Calculated properties

Crystal  Space group  System  measured  Method  Remark  Result
CsBaP  P4/nmm, #129  -  -  r2SCAN  -  volume 43.0 Å³ per atom
ZrPd  P4/nmm, #129  -  -  PET-OMat-S (machine-learned potential)  -  frequency of the lowest Γ-point optical mode (negative values denote imaginary frequencies) 93.32 cm-1
alpha-cristobalite silicon dioxide  P4_12_12, #92  (100) plane strained biaxially by +1%  unstrained SiO2 (P41212): volume = 14.11 Å³/atom (10 K, diffraction)  r2SCAN  -  volume 14.7 Å³ per atom
Cs2MoOF5  I4mm, #107  -  -  PBEsol  without LO-TO splitting  ω_max(Γ) 936 cm-1